DFT results

cubic AgCs2SbCl6 by r²SCAN+rVV10 → G 12 GPa, tensile modulus 33 GPa
Ga2Ca3Si3O12 garnet by an estimate of Ce³⁺'s light (PBEsol ΔSCF and a learned potential's force constants, scaled to measurement) → estimated Ce³⁺ 5d→4f emission energy 2.50 eV
BaSm2PtO5 (space group P4/mbm) by HSE06 (remark: 4f levels left out) → calculated lowest direct bandgap 4.01 eV
La2I2Cl (space group R-3m) by r²SCAN+rVV10 → volume per atom 33.9 Å³/atom